Simulation summary

r2SCAN gives Fe4Co5Ni (P4/mmm) (+3% uniaxial strain along [100]) a net magnetization of 2.12 μB per atom.
In experiments on unstrained NiGe (Pnma), the volume is 13.40 Å³/atom (diffraction). MACE-MPA-0 (machine-learned potential) predicts that orthorhombic NiGe (-2% biaxial strain in the (010) plane) has a mean atomic volume of 13.6 A^3/atom.
PBE gives PtNi7Si8 (Cm) (-1.5% uniaxial strain along [010]) a near-Fermi-level density of states (DOS, window half-width ≈ 0.4 eV) of 0.304 states/eV per atom and a longitudinal stress in uniaxial tension (+) or compression (−) of -1.234 GPa.
HSE03 predicts that BaZnOSe (Pm) has a calculated minimum direct band gap of 1.739 eV.
SCAN predicts that cubic RbPbBr3 (Pm-3m) (at 2 GPa) has a mean atomic volume of 38.0 A^3/atom.
PET-OMat-S (machine-learned potential) predicts that ordered Sn0.2Si0.3Ge0.5 (R3m) has a mean atomic volume of 25.0 A^3/atom.
PBEsol gives a two-dimensional structure of GeSb2Te4 an E_vac − E_CBM of 4.14 eV.
MACE-MPA-0 (machine-learned potential) gives PtPdSi (P3m1) a bulk modulus B0 of 162 GPa.
In the lab, CaCu2Si2 (I4/mmm) at ambient pressure shows a = 4.04, c = 10 Å (diffraction). LDA predicts that CaCu2Si2 (I4/mmm) (at 8 GPa) has an a-axis lattice constant of 3.878 Å, a unit-cell edge length c of 9.570 Å, a mass density of 5.153 g/cm³, a nearest-neighbor distance averaged over all atoms of 2.433 Å, a minimum first-shell distance around Ca of 2.972 Å and a distance from calcium to the furthest atom in its first coordination sphere of 3.080 Å.
PET-OMat-S (machine-learned potential) gives SrCoSO2 (P4/mmm) a mean atomic volume of 15.1 A^3/atom.
PBEsol+D3 predicts that sinoite (Si2N2O) has a calculated band gap Eg of 4.97 eV.
HSE06 predicts that rhombohedral BiFeO3 (R3c) has a calculated band gap Eg of 3.33 eV.